Simulation summary

## monoclinic VNi3Pt (space group Cm)
DFT (r2SCAN) results
V–Ni nearest-neighbor distance: 2.48 Å
NN Ni–Ni separation: 2.49 Å
Ni–Pt nearest-neighbor distance: 2.57 Å

## tetragonal TiAgAl2 (space group P4/mmm)
DFT (r2SCAN) results
bulk resistivity times mean free path along the axis where the product is largest: 13.4 ×10⁻¹⁶ Ω m²

## Sc4NBr3Cl2 (space group C2/m)
DFT (r2SCAN) results
atomic volume: 21.4 A^3/atom

## Ca3EuSb2O (space group I4mm)
r²SCAN+rVV10 results
volume magnetization μ0M: 0.45 T
spin polarisation at the Fermi level: 98 %

## hexagonal Rb5Tl9 (space group P-62m)
DFT (r2SCAN) results
average atomic basin volume of rubidium from Bader analysis: 35.4 Å³
average atomic basin volume of thallium from Bader analysis: 42.4 Å³

## orthorhombic NaBi3O4Cl2 (space group Amm2)
hybrid DFT (HSE06) results
calculated direct band gap: 3.78 eV
calculated Eg (with SOC): 3.11 eV
calculated min. direct gap (incl. SOC): 3.53 eV
measured: NaBi3O4Cl2 (alloy, I4/mmm): band gap 3.04 eV (UV-vis diffuse reflectance)

## monoclinic CsYScI6 (space group C2)
r²SCAN+rVV10 results
electron density-of-states effective mass: 4.3 mₑ
300 K effective density of conduction-band states NC: 2.2e+20 cm⁻³
splitting between the lowest CB and the next like-spin CB: 0.05 eV
mh: 13 mₑ
hole density-of-states effective mass: 11 mₑ
effective DOS Nv (T = 300 K): 8.9e+20 cm⁻³

## Ca6N3IBr2 (space group P-3m1)
r²SCAN + SOC results
energy separation of the spin-split valence bands: 0.00 meV
α (VB spin splitting): 0.00 eV Å
conduction-band spin splitting Δc: 0.00 meV
conduction-band spin-splitting coefficient α: 0.00 eV Å

## monoclinic Ba6Si2O (space group P21/c)
hybrid DFT (HSE06) results
calculated direct band gap: 0.33 eV
calculated Eg (with SOC): 0.32 eV
calculated min. direct gap (incl. SOC): 0.32 eV

## La2TiRh4Sb3 (space group P-4m2)
DFT (r2SCAN) results
bulk modulus B: 124 GPa

## orthorhombic CaGa5 (space group Immm)
DFT (r2SCAN) results
ωp: 6.22 eV
root-mean-square Fermi velocity: 10.1 ×10⁵ m/s
interconnect figure of merit ρλ: 14.0 ×10⁻¹⁶ Ω m²
smallest intraband plasma frequency: 5.06 eV
max. plasma freq.: 7.49 eV
resistivity–mean free path product along the best axis: 10.1 ×10⁻¹⁶ Ω m²

## orthorhombic V3Rh2Ir3 (space group Immm)
DFT (r2SCAN) results
volume-specific absorption cross-section σ_abs/V of a small sphere in H₂O (400–700 nm): 6.6 μm²/μm³
volume-specific absorption cross-section σ_abs/V of a small sphere in H₂O (700–1350 nm): 2.7 μm²/μm³